Task: estimate the G₀W₀@r²SCAN result for cubic CaF₂ (at the r2SCAN geometry).
Answer: calculated E_g 11.55 eV
In the lab, it shows an optical gap of 11.11 eV (single crystal, synchrotron normal-incidence reflectance).

Task: estimate the vdW-DF-cx result for Yb (space group Fm-3m).
Answer: mean atomic volume 32.5 A^3/atom
In experiments on Yb (P63/mmc), the volume is 41.63 Å³/atom (diffraction).

Q: What does revPBE+D3 give for Ag₇PbP₃S₁₂ (space group P2₁/c)?
A: The calculated minimum direct energy gap is 1.68 eV.

Q: What does B3LYP give for RbPSe₆ (space group Pca2₁) (remark: it relaxed far from the starting structure)?
A: The calculated minimum direct energy gap is 2.95 eV.

Q: What does HSE give for triclinic CuWO₄?
A: The formation energy from the elements is -1.66 eV per atom.
As measured, CuWO4 (P-1) has a formation enthalpy of -1105 kJ/mol (298 K).

Task: estimate the rev-vdW-DF2 result for ottemannite Sn₂S₃.
Answer: formation energy from the elements -0.49 eV per atom
When it is measured, the formation enthalpy is -63 kcal/mol (298 K).

Q: What does r²SCANh give for tetragonal CsO₂ (remark: in its own antiferromagnetic order)?
A: The net magnetic moment μ is 0.00 μB per atom.

Q: What does r²SCAN give for B2 TiNi?
A: The orientation-averaged shear modulus G is 34.7 GPa, the polycrystalline elastic modulus E is 97.7 GPa, the elastic stiffness c11 is 205 GPa, the elastic stiffness c33 is 205 GPa, the elastic stiffness c44 is 46.1 GPa and the elastic stiffness c66 is 46.1 GPa.
When TiNi (Pm-3m) is measured, the Young's modulus is 83 GPa (austenite), the C11 is 180 GPa (B2) and the C44 is 40 GPa (B2). When TiNi (phase not stated) is measured, the shear modulus is 27 GPa (parent (austenite) phase).

Q: What does r²SCANh give for half-Heusler HfPdSn?
A: The a-axis lattice constant is 6.312 Å.
Experimentally, it has a = 6.299 Å (diffraction).

Q: What does r²SCAN with independent particles and G0W0's gap, at 589 nm give for rock-salt KF (at the r2SCAN geometry)?
A: The refractive index is 1.36 and the Δn is 0.000.
Measurements on it find a refractive index of 1.362 (at 589 nm).

Q: What does GGA-PBEsol give for olivine Cd₂GeO₄?
A: The formation energy from the elements is -1.42 eV per atom.

Task: estimate the revTPSS result for brownmillerite-type Ca₂Fe₂O₅.
Answer: formation energy from the elements -2.10 eV per atom
Experimentally, Ca2Fe2O5 (Pnma) has a formation enthalpy of -511.3 kcal/mol (298 K).